crystal  space group  system  method  remark  result  experiment
cubic InIrFeHf  F4̄3m  biaxial ε∥ = -1.2%, (110) plane  OFR2  -  V/N 15.5 Å3/atom  -
zinc-blende GaAs  F-43m  -  PET-OMat-S (machine-learned potential)  -  V/N 23.8 Å3/atom  volume = 22.59 Å³/atom (diffraction)
tetragonal Mg₂NaCsAs₂  P4mm  -  PBEsol  doubtful  static dielectric constant ε0 13.7  -
orthorhombic Al₂NiY  Cmcm  -  PBEsol  -  V/N 17.4 Å3/atom  -